Calculated properties

## Au2InGa2 (P63/mmc, no. 194)
r²SCAN results
a: 4.222 Å
length of lattice vector c: 13.058 Å
measured: a = 4.205, c = 12.967 Å (powder X-ray diffraction)

## slab model of the monoclinic Hf0.5Zr0.5O2 (110) surface (P21/c, free-standing, 3 cation layers), interleaved Hf and Zr atomic planes, adsorbate-free
one-shot HSE06 on r2SCAN+rVV10 orbitals and geometries results
remark: not checked against measurements; it may have no barrier to the lower form; only metastable; the k-mesh can miss a band edge
bulk-based electron affinity of the surface with the higher vacuum level: 1.21 eV
bulk-referenced electron affinity (lower-vacuum-level side): 1.17 eV